Cu3In (space group Fm-3m) / HISS / D(E) averaged from about 0.2 eV below to about 0.2 eV above EF 0.210 states/eV per atom / average Fermi velocity 15.82 10⁵ m/s
MgTiPd2 (space group Cmmm) / DFT (PBEsol) / ΔHf -0.62 eV/atom
VReFe4 (space group F-43m), (001)-plane biaxial strain: +1% / DFT-LDA / volume 11.1 Å^3/atom
LiTiRhPb (space group F-43m) / revTPSS / calculated energy gap 1.10 eV
L12 TaRh3 / PET-OMat-S (machine-learned potential) / bulk elastic modulus 253 GPa
AlInSi2Te6 (space group P312) / r²SCAN+D3(BJ) / elastic constant C33 28.57 GPa / elastic constant C44 7.65 GPa / ν (Hill average) 0.249
PdPtTi2 (space group Pm), on the lattice of NiPdTi2 / DFT (PBEsol) / calculated energy gap 0.00 eV
Ag3P11 (space group Cm), P = 3 GPa / DFT (PBEsol) / orientationally averaged effective hole mass (harmonic average) 0.316 m0
C2Cl4N3P (space group Cmcm), +1% biaxial strain in (001), no Poisson relaxation / rev-vdW-DF2 / orientationally averaged effective hole mass (harmonic average) 1.778 m0 / E_strain 0.386 meV atom⁻¹ / average in-plane normal stress (+ tensile, − compressive) 0.335 GPa
Ta2Pt (space group I4/mmm) / PET-OMat-S (machine-learned potential) / lowest optical phonon frequency at Γ (imaginary shown as negative) 87.94 cm-1
post-perovskite MgGeO3, P = 2 GPa / hybrid DFT (HSE06) / volume 9.0 Å^3/atom; vs lab value: MgGeO3 (C2/c) at ambient pressure: volume 10.88 Å³/atom (293 K, diffraction)
In7As3Bi4 (space group R3m) / PET-OMAD-S (machine-learned potential) (remark: without LO-TO splitting) / ω_max(Γ) 206 cm-1
AuAg2In2 (space group I4mm) / DFT (r2SCAN) / volume 20.0 Å^3/atom
TeAs2 (space group P-3m1), -0.75% uniaxial strain along [1-100] / rev-vdW-DF2 / volume 25.0 Å^3/atom
LiGaS2 (space group P-4m2) / SOGGA / volume 19.3 Å^3/atom; vs lab value: LiGaS2 (Pna21): volume 20.01 Å³/atom (diffraction)
Ta7Co (space group Pm-3) / DFT (PBEsol) / volume 17.0 Å^3/atom
BaLa2Ir (space group R-3m) / DFT (PBEsol) / bulk elastic modulus 22 GPa
Nb6MoMn (space group Pmmm) / MACE-MPA-0 (machine-learned potential) / relative energy vs. I4/mmm ordering -9.452 meV atom⁻¹
LiBi (space group P63/mmc) / DFT (PBEsol) / volume 22.5 Å^3/atom
NaNbS2 (space group P-6m2) / hybrid DFT (HSE06) / ΔHf -1.38 eV/atom
MgLu2SiSe6 (space group R-3) / DFT (PBEsol) (remark: doubtful) / electron effective mass m* 0.18 m0
ScHfAu4 (space group C2/m) / BLYP / D(E) averaged from about 0.2 eV below to about 0.2 eV above EF 0.259 states/eV per atom
LaSc3As4Te4 (space group Pm) / DFT-LDA (remark: doubtful: it includes the strain energy of another functional's geometry) / ΔHf -1.10 eV/atom
HfSnS2Te2 (space group Imma), (001)-plane biaxial strain: -1.2% / PET-MAD-S 1.6 (machine-learned potential) / E_strain 1.683 meV atom⁻¹ / average in-plane normal stress (+ tensile, − compressive) -0.832 GPa